PbIn2SnO6 (space group R-3), at 3 GPa
functional: PBEsol
remark: doubtful
hole mass (harmonic mean over directions): 1.471 m_e

beta-Sn (space group I41/amd)
functional: HSE06
density of states within about 0.2 eV of the Fermi level: 0.402 states/eV per atom
mean Fermi velocity: 14.52 10⁵ m/s

LiLuPtGe (space group F-43m)
functional: r2SCAN
lowest optical phonon at the zone centre (negative if imaginary): 125.0 cm⁻¹

La3Ni2 (space group I4/mmm)
functional: PBEsol+DMFT
largest lasting moment of a d shell in the paramagnet: 0.091 μB
largest instantaneous moment of a d shell: 1.021 μB
mass enhancement of the quasiparticles: 1.136

Ag9Cu (space group C2/m), -1% uniaxial strain along [001]
functional: PBEsol
density of states within about 0.2 eV of the Fermi level: 0.254 states/eV per atom
energy relative to the unstrained cell: 0.540 meV/atom
uniaxial stress, positive in tension: -0.996 GPa

K2ZrPoO6 (space group P4/mmm), P4/mmm order with 33% unlike pairs
functional: PBEsol
density of states within about 0.4 eV of the Fermi level: 0.482 states/eV per atom
energy relative to the Fm-3m order: 64.82 meV/atom

BaSn7P10 (space group P1)
functional: PET-MAD-S 1.6+D3(BJ) (machine-learned potential)
remark: without LO-TO splitting
top optical phonon: 346 cm⁻¹

KCaTi2O6 (space group P4/mmm)
functional: PBEsol
density of states within about 0.2 eV of the Fermi level: 0.439 states/eV per atom

AsN2F5 (space group Immm)
functional: r²SCAN+D3(BJ)
remark: doubtful
hole mass (harmonic mean over directions): 4.159 m_e

NaNCO (space group R3m)
functional: PBEsol
lattice constant a: 3.608 Å
lattice constant c: 15.10 Å
density: 1.902 g/cm³
mean distance to the nearest neighbour: 1.511 Å
shortest distance from C to its first shell of neighbours: 1.193 Å
longest distance from C to its first shell of neighbours: 1.228 Å
lab value: a = 3.576, c = 15.1 Å, density 1.937 g/cm³ (F5_1 type)

CuAlS2 (space group Pmn21)
functional: HSE06
theoretical smallest direct gap: 1.387 eV
lab value: CuAlS2 (chalcopyrite, I-42d): band gap 3.49 eV (300 K, direct, electroreflectance)

AgAuBr4 (space group C2/m)
functional: r²SCAN+D3(BJ)
onset of strong absorption (10 per μm): 0.776 eV
reflectance at 589 nm: 26.10 %
refractive index at 589 nm: 2.401
extinction coefficient at 589 nm: 1.195
refractive index at 193 nm: 2.561
extinction coefficient at 193 nm: 0.998

Bi2O2Se (space group I4/mmm), +1.5% shear strain between [001] and [100]
functional: HSE06
mean electron mass: 0.19 electron masses
lab value: unstrained Bi2O2Se (I4/mmm): electron mass 0.13 m_e (in the basal plane, Shubnikov-de Haas oscillations)

MoP2 (space group Cmc21), at 3 GPa
functional: r2SCAN
longest distance from Mo to its first shell of neighbours: 2.492 Å
change in volume: -1.596 %

HfSn2PtS8 (space group P3m1), +3.6% biaxial strain in the (0001) plane
functional: LDA
volume: 21 Å³ per atom

HoOF (space group R-3m)
functional: PBEsol+SOC
net moment: 1.3 μB per atom

KLiZnTe2 (space group I-4m2)
functional: r2SCAN
bulk modulus: 24 GPa

IrC6N6H3 (space group P-31m)
functional: PBEsol
lowest optical phonon at the zone centre (negative if imaginary): 100.9 cm⁻¹

HgCdSTe (space group R3m), -1% biaxial strain in the (0001) plane
functional: r2SCAN
volume: 30 Å³ per atom

SrIr3Ga2 (space group P6/mmm)
functional: PBEsol
elastic constant C44: 82.29 GPa
Poisson's ratio (Hill average): 0.297
longitudinal speed of sound in a polycrystal: 4.642 km/s
transverse speed of sound in a polycrystal: 2.494 km/s
elastic Debye temperature: 319.5 K

ScCoCuSn (space group F-43m)
functional: r2SCAN
volume: 15 Å³ per atom

Na2LiPSe4 (space group I-4)
functional: r2SCAN
hole mass (harmonic mean over directions): 0.949 m_e
median energy of the optical transitions: 6.029 eV

RbK4CuSb2 (space group R-3m)
functional: PBEsol+D3
elastic constant C44: -1.19 GPa

CuGa2Te4 (space group I-42m), started as Fmm2
functional: HSE06
energy of formation: -0.3 eV per atom

HoGa2 (space group Fd-3m)
functional: r2SCAN
remark: doubtful: the cells may be in different spin or electronic states, so their differences needn't come from the stated change
energy of formation: -0.6 eV per atom

La2Pd4Ga3Si (space group P-4m2)
functional: MS-PBEl
energy of formation: -0.9 eV per atom

Fr2KScCl6 (space group Fm-3m), on the lattice of Fr2KAlCl6
functional: HSE06
theoretical smallest direct gap: 5.777 eV
median energy of the optical transitions: 11.68 eV

C16H22Br6F2N2Si (space group P-1)
functional: BEEF-vdW
volume: 13 Å³ per atom

CoAg (space group R-3m), +1.6% biaxial strain in the (0001) plane
functional: r2SCAN
density of states within about 0.2 eV of the Fermi level: 0.559 states/eV per atom
mean Fermi velocity: 5.150 10⁵ m/s
spin polarisation near the Fermi level: -54.81 %
largest spin moment on one atom: 2.068 μB
orbital moment of the most magnetic element: 0.109 μB
energy relative to the unstrained cell: 7.637 meV/atom

Hf3Zr2WN6 (space group P3m1)
functional: PBEsol
lowest optical phonon at the zone centre (negative if imaginary): 34.33 cm⁻¹

PtCd3 (space group I4/mmm)
functional: HSE06
energy of formation: -0.3 eV per atom

WAlO4 (space group C2/m), +2% biaxial strain in the (100) plane
functional: HSE06
theoretical smallest direct gap: 2.354 eV
energy relative to the unstrained cell: 10.39 meV/atom
mean in-plane stress, positive in tension: 8.614 GPa